Simulation summary

Compound	Symmetry	System	measured	Method	Remark	Result
ZrNb3C4	I4/mmm, no. 139	-	-	GAM	-	enthalpy of formation -0.1 eV atom⁻¹
AlGaV2O8	Cm, no. 8	-	-	HSE06	-	calculated min. direct gap 3.866 eV
LiKMoSe4	I-4, no. 82	-	-	r²SCAN+rVV10	-	enthalpy of formation -0.8 eV atom⁻¹
NbCu2	P6/mmm, no. 191	-	-	HSE06	-	C13 76.63 GPa; C33 418.8 GPa; C44 58.20 GPa; VRH Poisson's ratio 0.279; v_L (polycrystal) 5.688 km s⁻¹; polycrystalline shear wave velocity 3.148 km s⁻¹
La2Pd2GeAs	P-6m2, no. 187	1 GPa	-	r2SCAN	-	minimum optical phonon frequency ω_min at the Γ point (imaginary modes negative) 45.59 cm^-1
In2Ga2PAs3	R3m, no. 160	4 GPa	-	r2SCAN	-	V/N 24 Å³ per atom
Y4Sc	I4/m	-	-	PBEsol	-	bulk modulus K 44 GPa
beta-Y2Si2O7	C2/m	-	linear thermal expansion coefficient 4 10⁻⁶/K (powder, 293.15 to 1473.15 K, high-temperature X-ray diffraction)	PBEsol	doubtful: two programs disagree under PBEsol	directionally averaged linear coefficient of thermal expansion (CTE) at room temperature 1.106 10⁻⁶/K